Sb2OS2 (Pnma) by HSE → calculated min. direct gap 2.43 eV
vysotskite (PdS) by HSE → calculated min. direct gap 1.06 eV [experiment: band gap = 1.6 eV]
K2CuVSe4 (Fddd) by GGA-PBE → calculated min. direct gap 0.93 eV
LiCrHfO4 (Imma) by HSE → calculated min. direct gap 4.85 eV
Rb2KAlF6 (I-4) by HSE → calculated min. direct gap 8.45 eV, density ρ 3.38 g/cm3, ΔE vs. competing phases 33 meV per atom [experiment: Rb2KAlF6 (elpasolite, Fm-3m): density = 3.554 g/cm³ (single crystal, 293 K, X-ray density, single-crystal X-ray diffraction)]
wurtz-kesterite Li2ZnGeSe4 by r²SCAN → calculated min. direct gap 2.42 eV [experiment: band gap = 1.86 eV (monoclinic)]
Rb4Fe10O17 (P1) by r²SCAN → calculated min. direct gap 1.38 eV
NaNbO3 (Pmc21) by GGA-PBE → calculated min. direct gap 2.47 eV [experiment: optical gap = 3.52 eV (orthorhombic, powder, diffuse reflectance Tauc plot)]
TlTaB2O6 (Pmn21) by r²SCAN → calculated min. direct gap 4.13 eV
AgCuS (Pbcm) by r2SCANh → calculated min. direct gap 1.61 eV, density ρ 5.71 g/cm3 [experiment: AgCuS (room-temperature orthorhombic (beta), Cmc21): band gap = 1.25 eV (powder, 300 K, diffuse reflectance); AgCuS (stromeyerite, Cmcm): density = 6.26 g/cm³ (calculated from X-ray cell)]
SrCa2SiH2 (Pnma) by r²SCAN → calculated min. direct gap 0.74 eV
GaAl3Te6 (P1) by HSE → calculated min. direct gap 1.82 eV
ScAl4CON3 (R3m) by HSE → calculated min. direct gap 3.35 eV
Ca4Fe3TaO12 (P-1) by r2SCAN+U → calculated min. direct gap 0.28 eV
γ-CsSnBr3 by HSE → calculated min. direct gap 1.19 eV
CdIn2S4 (I-4) by HSE → calculated min. direct gap 2.54 eV [experiment: CdIn2S4 (Fd-3m): smallest direct gap = 2.62 eV (300 K, absorption)]